At the r²SCAN level, Y2PF3 (space group Cmmm) (remark: without LO-TO splitting) shows a highest-frequency Γ mode without LO–TO splitting of 518 cm-1.
According to GGA-PBE, rhombohedral WZnF₆ (space group R-3) (with the lattice vectors of MnWF₆) has an average nearest-neighbor distance of 1.999 angstrom and an avg. NN distance at the Zn site (6 neighbors) of 2.060 angstrom.
At the GGA-PBE level, ZrW2TiSi4 (space group Pmm2) (+1% biaxial strain in the (100) plane) shows a calculated E_gap of 0.00 eV.
According to SCAN, AlYO₃ perovskite (remark: doubtful: it includes the strain energy of another functional's geometry) has an energy difference ΔE with respect to the Pm-3m phase of -117.3 meV/atom.
At the SevenNet-l3i5+D3(BJ) (machine-learned potential) level, orthorhombic ZnSiO₃ (space group Imm2) shows an average volume per atom of 8.8 Å³ per atom. Experimentally, ZnSiO3 (C2/c) has a volume of 11.05 Å³/atom (diffraction).
At the HSEsol level, LaY2TiO6 (space group P3m1) shows a maximum atom-resolved spin moment of 0.689 Bohr magnetons.
According to r²SCAN, rhombohedral CrYCa₃O₆ (space group R-3c) has a maximum atom-resolved spin moment of 2.790 Bohr magnetons.
According to GGA-PBEsol, orthorhombic SnGeO₄ (space group Pmn2₁) (uniaxial [100] strain of -1%) has an a-axis lattice constant of 3.035 angstrom, a b of 9.262 angstrom, a unit cell dimension c of 4.594 angstrom, a density ρ of 6.567 g/cm^3, an average nearest-neighbor distance of 1.942 angstrom and a shortest Sn–neighbor distance in the first coordination shell of 2.022 angstrom.
At the rSCAN level, SiC (space group P-6m2) (remark: doubtful: it includes the strain energy of another functional's geometry) shows an enthalpy of formation of 1.12 eV per atom. When SiC (3C, F-43m) is measured, the formation enthalpy is -62.7 kJ/mol (298 K).
According to PET-OMat-S+D3(BJ) (machine-learned potential), trigonal W₄S₃Se₅ (space group P3m1) ((0001) in-plane biaxial strain of +3%) has a total energy per atom referenced to zero strain of 24.92 meV/atom and an average in-plane stress (tensile positive) of 6.719 GPa.
According to MACE-MPA-0 (machine-learned potential), tetragonal ScBa₂SbO₆ (space group P4/mmm) (P4/mmm ordered phase, 67% dissimilar pairs) has a ΔE relative to the Fm-3m configuration of 41.39 meV/atom.
At the GGA-PBE level, tetragonal Cu₃Fe₅ (space group I4/mmm) (remark: doubtful) shows a mean density of states in a window of roughly ±0.2 eV centred on EF of 0.841 states/eV per atom.